Computed values

L12 CrPt₃; DFT (r2SCAN); net spin moment 0.75 μB per atom [measured: net moment 0.63 μB/atom (from the magnetisation, on an annealed alloy)]
ordered Cs₀.₅Li₀.₅Cl (P4/nmm); DFT (r2SCAN); a-axis length 4.909 angstrom; lattice parameter c 9.472 angstrom
ThCr2Si2-type HoFe₂Si₂; hybrid DFT (HSE06); net spin moment 1.19 μB per atom
Au₄Cu (I4/mmm), (101) facet, 8.5 Å film; DFT (PBEsol); DOS within ~0.2 eV of EF 0.317 states/eV per atom
Y2ZrZn3 (P-3m1); DFT (r2SCAN); enthalpy of formation -0.32 eV per atom
PdNiCuIn₂ (P3m1), neutral antisite indium on the palladium sublattice (In_Pd), 30-atom cell; DFT (r2SCAN); DOS within ~0.4 eV of EF 0.453 states/eV per atom
ordered In₀.₆Ga₀.₄P₀.₈As₀.₂ (Cm), lead on the gallium site (Pb_Ga) (site 2 of 2), 1 in 6; DFT (r2SCAN); a-axis length 13.59 angstrom; unit cell dimension b 4.141 angstrom; lattice parameter c 10.06 angstrom; average distance from the dopant site to its 4 nearest neighbors 2.693 angstrom; relative variation of the volume per atom 3.295 %
NiMoAlB₂ (C2/m); SOGGA; DOS within ~0.4 eV of EF 0.379 states/eV per atom
TiNb₂Ga₂ (P4/mbm), (100) facet, 13.6 Å film; DFT (PBEsol); DOS within ~0.2 eV of EF 1.013 states/eV per atom
Rh₄CoNi₄ (I4/mmm), (110) facet, 10.8 Å film; DFT (PBEsol) (remark: doubtful); specific surface energy 2.26 J/m^2
YNbSn (P4/nmm), (100) surface, 4.2 Å film; r2SCAN+rVV10; E_vac − EF 3.45 eV
PuRu (Pm-3m), (110) surface, 11.7 Å film; PBEsol+SOC (remark: doubtful); net spin moment 1.94 μB per atom
Ru₃CoAgAl₅ (Cm), neutral aluminum-site vacancy (V_Al) (next to 2 Ag, 4 Al, 1 Co and 3 Ru), 30-atom cell; DFT (PBEsol); DOS within ~0.4 eV of EF 0.610 states/eV per atom; spin polarization ratio near the Fermi energy -24.96 %; cell spin magnetic moment 6.682 Bohr magnetons; maximum site-projected spin moment 1.784 Bohr magnetons
Co₃Ni₅ (Pmm2); DFT (r2SCAN); a-axis length 2.458 angstrom; unit cell dimension b 3.995 angstrom; lattice parameter c 8.613 angstrom
CaZnP (C2/m), (001) facet, 6.3 Å film; r2SCAN-L; E_vac − E_CBM 1.93 eV
Ba6GaBiSb (P-6); hybrid DFT (HSE06); DOS within ~0.4 eV of EF 0.820 states/eV per atom
Al2InAs3 (Cmc21); r2SCAN+rVV10 (remark: doubtful); conduction-band effective mass 0.14 m₀
Ti4RhCo (P4/mmm), neutral Rh-on-Co antisite, 24-atom cell, from the pure elements; optPBE-vdW; formation energy E_f -0.90 eV
C11b Ti₂Pd, aluminum on the titanium site (Al_Ti), 1 in 18; SG4; DOS within ~0.4 eV of EF 0.827 states/eV per atom
La₂PdNiSb₂ (P6̄m2), (112̄0) facet, 9.0 Å film; DFT (r2SCAN); valence band maximum below the vacuum level 3.89 eV
CaMgO₄ (P2₁/c); DFT (r2SCAN); directionally averaged hole effective mass (harmonic mean) 1.988 m₀; ΔE_mix vs. Pa3̄ MgO₂ and Pa3̄ CaO₂ 22.55 meV per atom
barium nickelate (P6₃mc), arsenic on the nickel site (As_Ni), 1 in 6; hybrid DFT (HSE06) (remark: doubtful: it includes the strain energy of another functional's geometry); substitution energy -1.91 eV
SrTiVO5 (C2/c), Ba substituting for Sr, 1 in 4; AM05; cell spin magnetic moment 3.996 Bohr magnetons
Bi2In2Sb2Te9 (C2/m), sheet, 2 layers; HSE06+D3(BJ); calculated bandgap 0.58 eV